DFT results

DFT (PBE) run on tetragonal lanthanum orthoniobate [I4_1/a] (remark: doubtful) finished: directionally averaged hole effective mass (harmonic mean) = 2.228 mₑ
DFT (PBE) run on hexagonal Au2Sr [P6/mmm], -1% biaxial strain in the (0001) plane finished: cell volume per atom = 26.0 A^3/atom; vs measured: unstrained Au2Sr (Imma): volume = 24.15 Å³/atom (diffraction)
DFT (PBE) run on hexagonal GaMnPt [P6_3/mmc], +1% uniaxial strain along [1-100] finished: net magnetization = 1.14 Bohr magnetons per atom; vs measured: unstrained GaMnPt (Ni2In type, P63/mmc): saturation moment per atom = 1.05 μB (powder, magnetometry)
SevenNet-0 (machine-learned potential) run on tetragonal HfO6Pb2Zr [P4/mmm] finished: bulk elastic modulus = 162 GPa
SevenNet-l3i5+D3(BJ) (machine-learned potential) run on orthorhombic Al3InN4 [Amm2], Ima2 order finished: E_form = -1.07 eV/atom
DFT (PBEsol) run on monoclinic GaInS3 [C2/m], +1% biaxial strain in the (001) plane finished: strain energy = 1.568 meV/atom, average in-plane stress (tensile positive) = 1.325 GPa
PET-OMat-S (machine-learned potential) run on cubic BiCsO3 [Pm-3m] finished: polycrystalline shear modulus in the Voigt-Reuss-Hill approximation = 58.22 GPa, aggregate Young's modulus Y (VRH) = 141.2 GPa, C11 = 173.2 GPa, C12 = 36.28 GPa, C44 = 52.24 GPa, Poisson's ratio (Hill) = 0.213
GLLB-SC run on hexagonal GST147 [P-3m1] finished: calculated band-gap energy = 0.55 eV; vs measured: GeSb4Te7 (amorphous): optical gap = 0.5 eV (film, optical transmission)
DFT-LDA run on monoclinic Al3GaN4 [Pm], -1% biaxial strain in the (010) plane finished: calculated direct band gap = 3.765 eV; vs measured: Al0.75Ga0.25N (alloy, wurtzite, P63mc): band gap = 5.25 eV (film, 300 K, deep-UV photoluminescence)
DFT-LDA run on monoclinic Ag3In4Sn [Pm], +1% uniaxial strain along [001] finished: density of electronic states g(E) within roughly 0.2 eV on either side of the Fermi level = 0.357 states/eV per atom, σ_uniaxial (tensile > 0) = 0.335 GPa
r2SCAN+rVV10 run on orthorhombic O9Sn3TiZr2 [Amm2] finished: calculated band-gap energy = 2.19 eV
DFT (r2SCAN) run on monoclinic MoN8WZn6 [Pm], +1.5% biaxial strain in the (010) plane finished: directionally averaged hole effective mass (harmonic mean) = 1.422 mₑ, average in-plane stress (tensile positive) = 3.992 GPa